Measurements on Ti (Im-3m) find a volume of 17.68 Å³/atom (298 K, diffraction).
Task: estimate the GFN1-xTB (tight binding) result for body-centered cubic Ti.
Answer: volume 17.8 Å3/atom

Q: What does PET-MAD-S 1.6 (machine-learned potential) give for Cs3KAg2Sb2 [Pm] (+1.5% biaxial strain in the (001) plane)?
A: The volume is 40.5 Å3/atom.

Task: estimate the SevenNet-0 (machine-learned potential) result for Ge15C [Amm2].
Answer: volume 21.8 Å3/atom

In the lab, unstrained Sn (I41/amd) shows a volume of 27.06 Å³/atom (298 K, diffraction).
Task: estimate the GGA-PBEsol result for beta-Sn [I41/amd] (-1.5% biaxial strain in the (001) plane).
Answer: volume 26.1 Å3/atom

Task: estimate the GGA-PBE result for Ga₂Pt₂Y [I4/mmm].
Answer: volume 18.4 Å3/atom

Q: What does SevenNet-l3i5 (machine-learned potential) give for In3PAs2 [P3m1] (+3% biaxial strain in the (0001) plane)?
A: The volume is 29.8 Å3/atom.

Q: What does r2SCAN meta-GGA give for InSc₄N₅ [R3̄m] (+0.75% [112̄0] uniaxial strain)?
A: The volume is 11.8 Å3/atom.

Q: What does r2SCAN meta-GGA give for SnIn₆Au₂ [P3̄m1] (ordered P3m1 structure with 17% unlike-atom pairs)?
A: The volume is 25.8 Å3/atom.

Q: What does GGA-PBE give for B₂NSb [P3m1] ((0001) biaxial strain, ε = -1%)?
A: The volume is 12.0 Å3/atom.

Task: estimate the DFT-LDA result for SiGe₅ [P2₁].
Answer: volume 19.4 Å3/atom

Task: estimate the WC result for CuPt-ordered Ga₂PAs.
Answer: volume 21.8 Å3/atom

Task: estimate the MACE-MPA-0 (machine-learned potential) result for AlGa₂InO₆ [R3] ((0001) biaxial strain, ε = +1.5%).
Answer: volume 10.5 Å3/atom

Q: What does r2SCAN meta-GGA give for VTiSi₄ [F222] ((100) biaxial strain, ε = +1%)?
A: The volume is 13.4 Å3/atom.

As measured, unstrained HgMn (Pm-3m) has a volume of 18.38 Å³/atom (diffraction).
Q: What does PET-OMat-S (machine-learned potential) give for CsCl-type HgMn [Pm-3m] (+0.5% uniaxial strain along [001])?
A: The volume is 18.5 Å3/atom.

Task: estimate the PET-MAD-S 1.6 (machine-learned potential) result for PtPdSi2 [Pmc21].
Answer: volume 14.9 Å3/atom

Task: estimate the GGA-PBE result for NiCo₂Pt [P4/mmm].
Answer: volume 12.2 Å3/atom